La2NiPdZn [Imm2] | r²SCAN | average DOS within approximately ±0.2 eV of the Fermi level 0.749 states/eV per atom
SiSn [P63mc] | LDA | K_0 64 GPa
germanium ditelluride [I-42d] | PBEsol | cell volume per atom 31.9 Å^3/atom
C2Pd2Pt [C2] | optB88-vdW | average DOS within approximately ±0.2 eV of the Fermi level 0.455 states/eV per atom
Ag2As4Ca3Sn2 [P-3m1] | HSE06 | average DOS within approximately ±0.4 eV of the Fermi level 0.088 states/eV per atom
GaIn4Ti5 [P4/mmm], uniaxial strain ∥ [110]: +3%, transverse dimensions constant | PBEsol (remark: doubtful) | energy difference ΔE with respect to the unstrained lattice 7.791 meV per atom
Ti3GaVSe8 [R3m] | PET-OMat-S (machine-learned potential) | ΔE_f -0.98 eV/atom
MoO18Sr6W3 [R3] | r²SCAN | cell volume per atom 13.6 Å^3/atom
AcCl4K [Fd-3m] | MACE-MPA-0 (machine-learned potential) | v_t (polycrystal) 1.835 km s⁻¹ | Θ_D (elastic) 191.3 K
RhZr2 [I4/mmm] | rSCAN | average DOS within approximately ±0.2 eV of the Fermi level 0.741 states/eV per atom | mean Fermi velocity ⟨v_F⟩ 3.629 10⁵ m/s
CrGeMn2S6 [R3], uniaxially strained by +1.5% along [0001] | optB88-vdW | magnetic moment 0.60 μ_B/atom
AuCu3-type Sn3Y | PET-MAD-S 1.6 (machine-learned potential) | cell volume per atom 25.9 Å^3/atom
Cd2Mg4Se3Te3 [P3m1] | PBEsol (remark: without LO-TO splitting) | highest-frequency Γ mode without LO–TO splitting 308 cm-1
CoSbS [P21/c] | r²SCAN | mean distance d_avg of the 4 nearest atoms from the Sb site 2.520 Å
B2GaLuO6 [R-3], +3% biaxial strain parallel to (0001), zero out-of-plane strain | r²SCAN | m_e* 0.56 m₀
HfTiAl [P63/mmc] | PBEsol | c33 244.5 GPa | c44 58.04 GPa | ν (Hill average) 0.294 | longitudinal sound velocity v_l (polycrystalline) 4.987 km s⁻¹ | v_t (polycrystal) 2.696 km s⁻¹ | Θ_D (elastic) 342.9 K
O6TeY2 [I-42m] | PBEsol | ΔE_f -2.33 eV/atom
CTaTi2 [Cmmm] | PBEsol | ΔE_f -0.44 eV/atom
O8Se2SrTl2 [R-3m] | vdW-DF-cx | m_e* 0.80 m₀
BaHfO8Ta2 [P-3m1] | LDA+U | cell volume per atom 17.3 Å^3/atom
cubic nickel oxide | rev-vdW-DF2+SOC (remark: doubtful) | magnetic moment 0.74 μ_B/atom
Bi4Hf5 [I4/m], (001)-plane biaxial strain: -0.8% | MACE-MPA-0 (machine-learned potential) | energy difference ΔE with respect to the unstrained lattice 0.932 meV per atom | average in-plane stress (σ_xx + σ_yy)/2 (tensile > 0) -0.730 GPa
TiMoCN [R3m] | LAK | average DOS within approximately ±0.2 eV of the Fermi level 0.362 states/eV per atom | mean Fermi velocity ⟨v_F⟩ 5.543 10⁵ m/s
Co3MoRu6 [P3m1], (10-10)-plane biaxial strain: +1% | PBEsol | magnetic moment 0.38 μ_B/atom
diniobium nitride [I41/amd], lattice parameters set to Mo2N values | r²SCAN | average nearest-neighbor distance ⟨d_NN⟩ 2.118 Å | mean distance d_avg of the 3 nearest atoms from the Nb site 2.128 Å
Al4PBiSb2 [I-42m] | MACE-MPA-0 (machine-learned potential) | K_0 57 GPa
Li3NiH6 [C2/m] | PBEsol (remark: doubtful: it relaxed to a cell whose proportions differ from the given one's by over 8%) | cell volume per atom 7.8 Å^3/atom
Ca2MnO3 [Immm], +1.2% uniaxial strain along [010] | PBEsol | cell volume per atom 12.5 Å^3/atom
PtS6Sn2 [C2/m] | HSE06+D3 | lattice parameter along the a axis 13.36 Å | unit-cell edge length b 3.608 Å | unit-cell edge length c 8.492 Å | volumetric mass density 5.253 g/cc | average nearest-neighbor distance ⟨d_NN⟩ 2.449 Å | angle between the a and c axes of the conventional cell 105.2 deg
CoV2 [I4/mcm] | PET-OMat-S (machine-learned potential) | ΔE_f -0.10 eV/atom
SrGaSiH [P3m1], +2.4% biaxial strain in the (10-10) plane | MS2 | cell volume per atom 19.5 Å^3/atom [experiment: unstrained SrGaSiH (P3m1): volume = 19.00 Å³/atom (diffraction)]
CoIr6Ru [P4/mmm], pressure: 10 GPa | MACE-MPA-0 (machine-learned potential) | cell volume per atom 13.7 Å^3/atom